DFT results

ZrS3 [#11], +1.5% uniaxial strain along [100]
functional: PBEsol on HSE06 bands+SOC
orientation-averaged electron mobility at room temperature: 48.50 cm² V⁻¹ s⁻¹
electron mobility along the stress direction at room temperature: 44.65 cm² V⁻¹ s⁻¹
electron mobility μe at room temperature averaged over directions normal to the stress axis: 50.43 cm² V⁻¹ s⁻¹
isotropically averaged hole mobility (T = 300 K): 25.93 cm² V⁻¹ s⁻¹
μp (∥ stress, 300 K): 29.82 cm² V⁻¹ s⁻¹
300 K mobility of holes averaged over directions perpendicular to the stress: 23.98 cm² V⁻¹ s⁻¹
observed: ZrS3 (P21/m): electron mobility 10.3 cm²/(V s) (2.3e+16 carriers per cm³, 289 K, Hall mobility, Hall effect)

Sc2InAlN4 [#6]
functional: PBEsol on HSE06 bands+SOC
orientation-averaged electron mobility at room temperature: 386.7 cm² V⁻¹ s⁻¹
mean electron mobility in the plane of strain at room temperature: 336.5 cm² V⁻¹ s⁻¹
μe,⊥(300 K) along the strain-plane normal: 487.1 cm² V⁻¹ s⁻¹
isotropically averaged hole mobility (T = 300 K): 16.51 cm² V⁻¹ s⁻¹
average hole drift mobility in the plane of strain at room temperature: 22.35 cm² V⁻¹ s⁻¹
out-of-plane hole mobility at room temperature (normal to the strain plane): 4.832 cm² V⁻¹ s⁻¹

SrZn2As2 [#164]
functional: PBEsol on HSE06 bands+SOC
orientation-averaged electron mobility at room temperature: 309.8 cm² V⁻¹ s⁻¹
ab-plane electron mobility μe at room temperature: 459.4 cm² V⁻¹ s⁻¹
mobility of electrons parallel to the c axis at room temperature: 10.57 cm² V⁻¹ s⁻¹
isotropically averaged hole mobility (T = 300 K): 266.8 cm² V⁻¹ s⁻¹
μh in the basal plane at room temperature: 329.2 cm² V⁻¹ s⁻¹
hole mobility parallel to c at room temperature: 142.1 cm² V⁻¹ s⁻¹

MgZnO2 [#166]
functional: PBEsol on HSE06 bands+SOC
orientation-averaged electron mobility at room temperature: 230.3 cm² V⁻¹ s⁻¹
ab-plane electron mobility μe at room temperature: 218.2 cm² V⁻¹ s⁻¹
mobility of electrons parallel to the c axis at room temperature: 254.6 cm² V⁻¹ s⁻¹

B2NP [#156], -1.5% biaxial strain in the (11-20) plane
functional: PBEsol on HSE06 bands+SOC
remark: doubtful
orientation-averaged electron mobility at room temperature: 474.7 cm² V⁻¹ s⁻¹
mean electron mobility in the plane of strain at room temperature: 553.2 cm² V⁻¹ s⁻¹
μe,⊥(300 K) along the strain-plane normal: 317.8 cm² V⁻¹ s⁻¹
isotropically averaged hole mobility (T = 300 K): 633.6 cm² V⁻¹ s⁻¹
out-of-plane hole mobility at room temperature (normal to the strain plane): 479.7 cm² V⁻¹ s⁻¹

ScInN2 [#31]
functional: PBEsol on HSE06 bands+SOC
orientation-averaged electron mobility at room temperature: 529.3 cm² V⁻¹ s⁻¹
isotropically averaged hole mobility (T = 300 K): 24.82 cm² V⁻¹ s⁻¹

AlSbO3 [#160]
functional: PBEsol on HSE06 bands+SOC
orientation-averaged electron mobility at room temperature: 69.72 cm² V⁻¹ s⁻¹
ab-plane electron mobility μe at room temperature: 70.47 cm² V⁻¹ s⁻¹
mobility of electrons parallel to the c axis at room temperature: 68.20 cm² V⁻¹ s⁻¹

GaAlB2N4 [Amm2]
functional: PBEsol on HSE06 bands+SOC
orientation-averaged electron mobility at room temperature: 287.5 cm² V⁻¹ s⁻¹
mean electron mobility in the plane of strain at room temperature: 198.7 cm² V⁻¹ s⁻¹
μe,⊥(300 K) along the strain-plane normal: 465.0 cm² V⁻¹ s⁻¹
isotropically averaged hole mobility (T = 300 K): 150.8 cm² V⁻¹ s⁻¹
average hole drift mobility in the plane of strain at room temperature: 175.2 cm² V⁻¹ s⁻¹
out-of-plane hole mobility at room temperature (normal to the strain plane): 102.2 cm² V⁻¹ s⁻¹

ZnSiN2 [#160], at 10 GPa
functional: PBEsol on HSE06 bands+SOC
orientation-averaged electron mobility at room temperature: 315.9 cm² V⁻¹ s⁻¹
ab-plane electron mobility μe at room temperature: 355.7 cm² V⁻¹ s⁻¹
mobility of electrons parallel to the c axis at room temperature: 236.2 cm² V⁻¹ s⁻¹
isotropically averaged hole mobility (T = 300 K): 60.27 cm² V⁻¹ s⁻¹
μh in the basal plane at room temperature: 83.02 cm² V⁻¹ s⁻¹

GeSi3 [P-4m2]
functional: PBEsol on HSE06 bands+SOC
remark: doubtful
orientation-averaged electron mobility at room temperature: 1252 cm² V⁻¹ s⁻¹
ab-plane electron mobility μe at room temperature: 1709 cm² V⁻¹ s⁻¹
mobility of electrons parallel to the c axis at room temperature: 337.2 cm² V⁻¹ s⁻¹
electron mobility along the stress direction at room temperature: 1709 cm² V⁻¹ s⁻¹
electron mobility μe at room temperature averaged over directions normal to the stress axis: 1023 cm² V⁻¹ s⁻¹
isotropically averaged hole mobility (T = 300 K): 983.6 cm² V⁻¹ s⁻¹

Sr2AuAs [#166]
functional: PBEsol on HSE06 bands+SOC
orientation-averaged electron mobility at room temperature: 217.1 cm² V⁻¹ s⁻¹
ab-plane electron mobility μe at room temperature: 173.9 cm² V⁻¹ s⁻¹
mobility of electrons parallel to the c axis at room temperature: 303.7 cm² V⁻¹ s⁻¹

BaSr2Sb2 [#164]
functional: PBEsol on HSE06 bands+SOC
orientation-averaged electron mobility at room temperature: 72.92 cm² V⁻¹ s⁻¹
ab-plane electron mobility μe at room temperature: 68.40 cm² V⁻¹ s⁻¹
mobility of electrons parallel to the c axis at room temperature: 81.97 cm² V⁻¹ s⁻¹
isotropically averaged hole mobility (T = 300 K): 86.98 cm² V⁻¹ s⁻¹
μh in the basal plane at room temperature: 50.89 cm² V⁻¹ s⁻¹
hole mobility parallel to c at room temperature: 159.2 cm² V⁻¹ s⁻¹

SiGe [#115], +3% uniaxial strain along [100]
functional: PBEsol on HSE06 bands+SOC
remark: doubtful
orientation-averaged electron mobility at room temperature: 679.0 cm² V⁻¹ s⁻¹
electron mobility along the stress direction at room temperature: 1260 cm² V⁻¹ s⁻¹
electron mobility μe at room temperature averaged over directions normal to the stress axis: 388.4 cm² V⁻¹ s⁻¹

r-BN [R3m], at 1.5 GPa
functional: PBEsol on HSE06 bands+SOC
orientation-averaged electron mobility at room temperature: 285.3 cm² V⁻¹ s⁻¹
ab-plane electron mobility μe at room temperature: 334.2 cm² V⁻¹ s⁻¹
mobility of electrons parallel to the c axis at room temperature: 187.3 cm² V⁻¹ s⁻¹
isotropically averaged hole mobility (T = 300 K): 140.6 cm² V⁻¹ s⁻¹
μh in the basal plane at room temperature: 194.2 cm² V⁻¹ s⁻¹
hole mobility parallel to c at room temperature: 33.26 cm² V⁻¹ s⁻¹
observed: BN (cubic, F-43m): hole mobility 500 cm²/(V s) (5e+18 carriers per cm³, Hall mobility, p-type); BN (cubic, F-43m) at ambient pressure: electron mobility 200 cm²/(V s) (300 K), hole mobility 500 cm²/(V s) (300 K)

InAlO3 [#160], -3.6% biaxial strain in the (11-20) plane
functional: PBEsol on HSE06 bands+SOC
orientation-averaged electron mobility at room temperature: 299.2 cm² V⁻¹ s⁻¹
mean electron mobility in the plane of strain at room temperature: 284.2 cm² V⁻¹ s⁻¹
μe,⊥(300 K) along the strain-plane normal: 329.3 cm² V⁻¹ s⁻¹

GaAl3Sb4 [#215]
functional: PBEsol on HSE06 bands+SOC
orientation-averaged electron mobility at room temperature: 4420 cm² V⁻¹ s⁻¹
isotropically averaged hole mobility (T = 300 K): 545.3 cm² V⁻¹ s⁻¹